Computed values

At the rev-vdW-DF2 level, ordered Sn₀.₅Ge₀.₅O [Cmc2₁, #36] (at p = 1 GPa) shows a calculated minimum direct band gap of 2.070 eV.
According to AM05, L12 ScGa₃ has a νH of 0.263, a polycrystalline longitudinal sound velocity of 4.789 km/s, a polycrystalline transverse sound velocity of 2.716 km/s and a Debye characteristic temperature from elastic data of 352.6 K.
According to GGA-PBEsol, beta-Ge3N4 [P63/m] (started as P63) has a lowest optical-branch frequency at the BZ center (negative for an imaginary mode) of 105.3 cm-1 and an ε∞ (isotropic average) of 5.128.
At the WC level, NbVO4 [Cmmm] (+1.5% uniaxial strain along [001]) shows a calculated energy band gap of 0.0 eV.
At the DFT-LDA level, fluorite-type CoSi2 [Fm-3m] (+1.6% biaxial strain in the (110) plane) shows a lowest optical-branch frequency at the BZ center (negative for an imaginary mode) of 327.2 cm-1.
At the GGA-PBEsol level, InGa₃Al₂As₆ [P3m1, #156] shows a mean atomic volume of 24 A^3/atom.
At the SevenNet-0+D3(BJ) (machine-learned potential) level, LaYAl₂O₆ [I4̄2m, #121] (-1.6% [100] uniaxial strain) shows a strain energy per atom of 2.235 meV/atom and a σ (uniaxial, tension positive) of -4.311 GPa.
At the GW (G0W0 from PBE) level, ordered In₀.₇₅Ga₀.₂₅P [P4̄m2, #115] (+1.6% (001) biaxial strain) shows a calculated minimum direct band gap of 0.910 eV. Experimentally, In0.75Ga0.25P (P63mc) has a band gap of 1.6 eV (nanostructure, 10 K, photoluminescence assigned to band-to-band emission).